Simulation summary

Crystal & Space group & System & observed & Theory & Result \\
\hline
orthorhombic FeCoPd$_{2}$ intermetallic & Pmmm & Ga atom occupying a Fe lattice site, 1 of 8 replaced & - & DFT (PBE) & mean density of states in a window of roughly ±0.4 eV centred on E$_{F}$ 0.977 states/eV per atom; spin polarization near E$_{F}$ -68.38 %; net μ$_{spin}$ per cell 41.72 μ_B; largest local spin magnetic moment μ$_{spin}$ 3.085 μ_B \\
(0001) corundum-type indium oxide surface & R-3c & 9.7-Å-thick slab & - & r2SCAN meta-GGA & specific surface energy 1.4 J/m^2 \\
orthorhombic scandium niobium boride (ScNbB$_{2}$) & Pmn2$_{1}$ & (100) face, 7.9-Å-thick slab & - & DFT (PBE) & specific surface energy 2.5 J/m^2 \\
tetragonal WMoGeSi$_{3}$ & P4mm & Zn atom occupying a Si lattice site (next to 4 Ge, 4 Mo, 1 Si and 1 W), 8.33% Zn-doped, under +2% (001) epitaxial strain & - & rev-vdW-DF2 & mean density of states in a window of roughly ±0.4 eV centred on E$_{F}$ 0.270 states/eV per atom \\
tetragonal iron telluride & P4/nmm & freestanding sheet, 3L & FeTe (P4/nmm): work function 4.43 eV (film, 10 layers, (001) face, UPS) & r²SCAN+rVV10 & electron work function 4.8 eV \\
(11-20) rhombohedral InBP$_{2}$ surface & R3m & 7.2-Å-thick slab & - & DFT-LDA & EA 4.7 eV \\
hexagonal barium tantalum sulfide (BaTaS$_{3}$) & P6$_{3}$/mmc & (10-10) face, 18.0-Å-thick slab & - & DFT (PBE) & electron work function 3.0 eV \\
GeBiSbTe₄ & No. 160 & 2D sheet, 1 layer & bulk GeBiSbTe4 (trigonal, R-3m): band gap 0.2 eV & rev-vdW-DF2 & computed band gap E$_{g}$ 0.9 eV \\